DFT results

* tetragonal B2GaN4Sc (P-42m), +1.6% axial strain along [110] at fixed cross-section: SCAN electron effective mass m* 1.00 m₀
* tetragonal MgSnZn2O4 (magnesium tin zinc oxide) (P-42m), P = 12 GPa: rev-vdW-DF2 calculated band gap 0.68 eV
* rock-salt niobium carbide (Fm-3m), +2.4% (001) biaxial strain: DFT (PBEsol) ρ 7.609 g/cc, mean NN distance 2.207 Å, minimum distance from Nb to its nearest neighbors 2.207 Å, longest Nb bond length in the first coordination shell 2.277 Å, lattice strain perpendicular to the (001) planes -0.758 %; vs observed: unstrained NbC (face-centred cubic, Fm-3m): density 7.8 g/cm³
* cubic sodium fluoride (F-43m): optB88-vdW volume 16.9 Å3/atom; vs observed: NaF (Fm-3m): volume 12.44 Å³/atom (303 K, diffraction)
* monoclinic Pb5S6Sn5Te4 (Cm), -1.2% (100) biaxial strain: DFT (PBEsol) volume 27.4 Å3/atom
* cubic FHZn (F-43m): DFT (PBE) volume 10.2 Å3/atom
* tetragonal intermetallic Ca2Pb3Sn3 (P-4m2), -1.5% (001) biaxial strain: DFT (PBEsol) a-axis lattice constant 4.721 Å, lattice parameter c 9.709 Å, ρ 8.118 g/cc, mean NN distance 3.338 Å, minimum distance from Sn to its nearest neighbors 3.338 Å, longest Sn bond length in the first coordination shell 3.411 Å
* rhombohedral VMoC2 (vanadium molybdenum carbide) (R-3m), P = 9 GPa: PET-MAD-S 1.6 (machine-learned potential) volume 9.4 Å3/atom
* trigonal Ga4SSeTe2 (P3m1): DFT-LDA (remark: without LO-TO splitting) ω_max(Γ) 303 cm-1
* orthorhombic As4Cd2NbSb (Pmm2): DFT (PBEsol) (remark: without LO-TO splitting) ω_max(Γ) 291 cm-1
* hexagonal CaCuP (calcium copper phosphide) (P6_3/mmc), fixed SrCuP cell: DFT (r2SCAN) density of states within about 0.2 eV of the Fermi energy 0.097 states/eV per atom
* tetragonal Cd2HgS3 (cadmium mercury sulfide) (I-4m2): PET-OMat-S (machine-learned potential) volume 26.4 Å3/atom
* tetragonal Ca2ZrTiO6 (calcium zirconium titanium oxide) (P4/mmm), P = 6 GPa: DFT (PBE) a-axis lattice constant 3.989 Å, lattice parameter c 7.910 Å, ρ 4.160 g/cc, mean NN distance 2.104 Å, minimum distance from Ti to its nearest neighbors 1.884 Å, longest Ti bond length in the first coordination shell 1.994 Å
* orthorhombic HILi2O (Pnma): B3LYP calculated minimum direct band gap 6.000 eV
* SnPtSe4, sheet, +2% biaxial strain in its plane: PET-OMAD-S (machine-learned potential) (remark: without LO-TO splitting) ω_max(Γ) 225 cm-1
* tetragonal intermetallic RhAl3 (P4/mmm): PET-OMat-S (machine-learned potential) (remark: without LO-TO splitting) ω_max(Γ) 302 cm-1
* orthorhombic TaNb3P4 (tantalum niobium phosphide) (Pmm2), -1.2% (010) biaxial strain: DFT (PBEsol) elastic strain energy 5.073 meV/atom, mean in-plane normal stress in the tension-positive convention -4.166 GPa
* TiTaNbAl9 (Fmm2): MACE-MPA-0 (machine-learned potential) G_H 106.1 GPa, VRH-averaged elastic modulus E 257.6 GPa
* tetragonal intermetallic NiPtAgAl (P4mm): SCAN density of states within about 0.2 eV of the Fermi energy 0.411 states/eV per atom, average Fermi velocity 5.710 10⁵ m/s
* tetragonal C2SiV (P-4m2): DFT-LDA net magnetic moment μ 0.07 Bohr magnetons per atom
* calcite calcium carbonate (R-3c), +0.8% (0001) biaxial strain: DFT (PBEsol) volume 12.3 Å3/atom; vs observed: unstrained CaCO3 (R-3c): volume 12.26 Å³/atom (diffraction)
* hexagonal intermetallic Ru2CoNi (P-6m2): DFT (PBEsol) formation energy 0.14 eV atom⁻¹
* HfZrSe4 (hafnium zirconium selenide), two-dimensional crystal, both in-plane lattice constants changed by +1%: DFT (r2SCAN) calculated minimum direct band gap 0.980 eV
* orthorhombic Ba2PdO3 (barium palladium oxide) (Immm), -1.5% (001) biaxial strain: DFT-LDA density of states within about 0.2 eV of the Fermi energy 0.154 states/eV per atom, elastic strain energy 5.989 meV/atom, mean in-plane normal stress in the tension-positive convention -3.994 GPa